DFT results

YRuSn (P-62m); DFT (r2SCAN); V/N: 21.0 A^3/atom
La2NiRh3As4 (P-4m2); DFT (r2SCAN); V/N: 18.4 A^3/atom
NaZnMoO4(OH) (Pnma); DFT (r2SCAN); V/N: 12.3 A^3/atom [expt.: volume = 12.46 Å³/atom (diffraction)]
Na2InVF8 (Cmmm); r2SCAN+U; V/N: 13.5 A^3/atom
Pr6Fe13Sn (I4/mcm); DFT (r2SCAN); V/N: 19.8 A^3/atom
C5H9ClN6O2 (P21); r2SCAN+rVV10; V/N: 10.0 A^3/atom [expt.: volume = 10.44 Å³/atom (173 K, diffraction)]
TaNbCAs (P-3m1); DFT (r2SCAN); V/N: 14.3 A^3/atom
CaCrRuP2 (I-4m2); DFT (r2SCAN); V/N: 16.0 A^3/atom
SrPdBr4 (I-4m2); r2SCAN+rVV10; V/N: 32.4 A^3/atom
Ti2IrPd2PtAl2 (P-4m2); DFT (r2SCAN); V/N: 14.8 A^3/atom
TaNiS5 (Cmcm); r2SCAN+rVV10; V/N: 18.5 A^3/atom
MgNiCuSn (F-43m); DFT (r2SCAN); V/N: 14.9 A^3/atom
SrAg8Al4 (I4/mmm); DFT (r2SCAN); V/N: 18.2 A^3/atom
PdAgAuSn2 (P4/nmm); DFT (r2SCAN); V/N: 20.2 A^3/atom
FrAl2F7 (P2/m); DFT (r2SCAN); V/N: 15.3 A^3/atom
CoMn2Ti2S8 (C2/m); DFT (r2SCAN); V/N: 17.6 A^3/atom
Tl2Cu2ThSe4 (C2/m); r2SCAN+rVV10; V/N: 25.3 A^3/atom
KBaVCl6 (P-31c); r2SCAN+U+rVV10; V/N: 29.6 A^3/atom
YMgAu4 (C2/m); DFT (r2SCAN); V/N: 19.4 A^3/atom
La8Co4Au (C2/m); DFT (r2SCAN); V/N: 29.2 A^3/atom
KLaHg2Cl8 (P-1); r2SCAN+rVV10; V/N: 29.9 A^3/atom
C15H9F5N2O (P-1); r2SCAN+rVV10; V/N: 9.7 A^3/atom
La2NbIr4Ge3 (P-4m2); DFT (r2SCAN); V/N: 19.1 A^3/atom
RbY3Ag2Te6 (C2/m); r2SCAN+rVV10; V/N: 34.8 A^3/atom